DFT results

- TiNbRu4Al2 (P4/mmm), +2% (001) biaxial strain: LAK N(E) within ~0.2 eV of EF 0.595 states/eV per atom
- MgZnO2 (P3m1): B3LYP+D4 calculated E_gap 4.03 eV; vs experiment: MgZnO2 (alloy, P63mc): band gap 4.5 eV (film)
- Gd5Ge2Si (Cmcm): PBE+U magnetization M 4.72 Bohr magnetons per atom
- WTeO6 (P21): r2SCAN hole effective mass (harmonic mean over directions) 1.362 m_e
- zinc-blende SnC, +1.6% strain applied along the [110] axis: BLYP volume 18.0 Å^3/atom
- B2 AuMg (Pm-3m): PBE (remark: without LO-TO splitting) ω_max(Γ) 189 1/cm
- Zr2WVO8 (Cmmm), -1.5% biaxial strain in the (001) plane: HSE06 maximum atom-resolved spin moment 2.330 μB
- MnFeNi6 (P4/mmm): BLYP (remark: doubtful: it includes the strain energy of another functional's geometry) formation enthalpy -0.07 eV/atom
- fcc Ag: r2SCAN ⟨vF⟩ 14.71 10⁵ m/s, shear modulus (VRH average) 29.31 GPa, E_Hill 80.32 GPa, stiffness matrix element C11 123.9 GPa, stiffness matrix element C12 92.91 GPa, stiffness matrix element C44 44.83 GPa; vs experiment: shear modulus 27 GPa, Young's modulus 82.7 GPa (fcc), C11 120 GPa (fcc, single crystal, 298 K), C12 93.4 GPa (fcc, 298 K), C44 46.1 GPa
- GaTe, free-standing 2D crystal: r2SCAN (remark: without LO-TO splitting) ω_max(Γ) 285 1/cm
- TiO2 (Pnma), -1.5% (001) biaxial strain: MACE-MPA-0 (machine-learned potential) (remark: doubtful) volume 17.2 Å^3/atom; vs experiment: unstrained TiO2 (P42/mnm): volume 10.38 Å³/atom (diffraction)
- Co2Ni5 (Immm), +1% strain applied along the [100] axis: PBEsol N(E) within ~0.2 eV of EF 1.288 states/eV per atom, spin polarization around the Fermi energy -74.93 %, maximum atom-resolved spin moment 1.647 μB, E_strain 0.941 meV/atom, stress along the uniaxial loading direction (positive for tension) 2.882 GPa